hexagonal La(OH)3 (P63/m): calculated and measured properties

### Highest zone-center phonon (calculated without LO-TO splitting)
| source | value | notes |
|---|---|---|
| r2SCAN | 3795 cm⁻¹ | calculated |
| HSE06 | 3867 cm⁻¹ | calculated |
| lab | 3616 cm⁻¹ | hexagonal, powder, FT-IR |

### Density
| source | value | notes |
|---|---|---|
| PBEsol | 4.56 g/cm³ | calculated |
| HSE06 | 4.39 g/cm³ | calculated |
| r2SCAN | 4.42 g/cm³ | calculated |
| r2SCAN+D4 | 4.47 g/cm³ | calculated |
| PBE | 4.335 g/cm³ | calculated |
| r2SCAN+rVV10 | 4.5 g/cm³ | calculated |
| lab | 4.445 g/cm³ | hexagonal |
| lab | 4.44 g/cm³ | - |
| lab | 4.45 g/cm³ | hexagonal |

### Lattice constant a
| source | value | notes |
|---|---|---|
| r2SCAN | 6.552 Å | calculated |
| PBE | 6.61 Å | calculated |
| HSE06 | 6.579 Å | calculated |
| PBEsol | 6.476 Å | calculated |
| lab | 6.531 Å | hexagonal |
| lab | 6.529 Å | hexagonal |
| lab | 6.52 Å | hexagonal |